Calculated properties

Calculations on the As2PdY2 (11-20) surface in P6_3mc (thickness t = 4.2 Å) with r²SCAN yield a calculated smallest direct gap of 0.778 eV.
With GGA-PBEsol, we obtain for the Al2In3N3P2 (0 1 0) surface in Cm (thickness t = 5.4 Å) a calculated smallest direct gap of 0.875 eV.
With HSE12s, we obtain for the (001) surface of ZnSb2 in P43212 (10.5 Å film) a calculated smallest direct gap of 1.795 eV.
Calculations on a (001) film of Pb3S2Br2 (about 8 Å thick (on the ordered crystal's own axes), with I for the outermost Br) with r²SCAN yield a calculated smallest direct gap of 2.128 eV.
Calculations on the FrI3Zn (0 1 0) surface in Cmc2_1 (thickness t = 22.1 Å) with HSE yield a calculated smallest direct gap of 4.099 eV.
Calculations on the CsF3Na2 (0 1 0) surface in Immm (thickness t = 4.6 Å) with GGA-PBEsol yield a calculated smallest direct gap of 5.375 eV.
When bulk BaMgF4 (Cmc21) is measured, the optical gap is 9.5 eV (absorption onset from transmission and excitation spectra). Calculations on the (010) surface of BaMgF4 in Cmcm (14.4 Å film) with HISS+SOC yield a calculated smallest direct gap of 9.749 eV.
Calculations on the (010) surface of Li3AlGa2O6 in Cm (4.6 Å film) with GGA-PBEsol yield a calculated smallest direct gap of 2.555 eV.
Calculations on the (11-20) surface of ZnAl4As4Se in R3m (8.0 Å film) with rSCAN yield a calculated smallest direct gap of 1.739 eV.
Calculations on a slab model of the (100) surface of BaBiCdF (roughly 9 angstroms thick, using the ordered phase's crystallographic axes, outermost bismuth atoms replaced by phosphorus) with HSE yield a calculated smallest direct gap of 0.960 eV.
Calculations on the ordered Hg0.5Zn0.5S0.75Te0.25 (11-20) surface in P3m1 (thickness t = 10.1 Å) with HSE yield a calculated smallest direct gap of 1.438 eV.
With HSE, we obtain for the LiNaSe2Zn (1 1 0) surface in C2/m (thickness t = 15.2 Å) a calculated smallest direct gap of 2.774 eV.
With HISS, we obtain for the Ge5Sn (1 0 0) surface in Cmc2_1 (H-passivated thin film, t = 12.3 Å) a calculated smallest direct gap of 1.772 eV.
With r²SCAN, we obtain for the (101) surface of NaTlO2 in I41/amd (8.5 Å film) a calculated smallest direct gap of 1.584 eV.
In the lab, Mg0.2Zn0.8O (alloy, Fm-3m) shows a smallest direct gap of 4.73 eV (film, abstract says band gap). With HSE, we obtain for the ordered Mg0.2Zn0.8O (0 1 0) surface in Immm (thickness t = 4.3 Å) a calculated smallest direct gap of 2.731 eV.
With HSE, we obtain for the Cl4CuLi3 (11-20) surface in R3m (thickness t = 9.5 Å) a calculated smallest direct gap of 4.096 eV.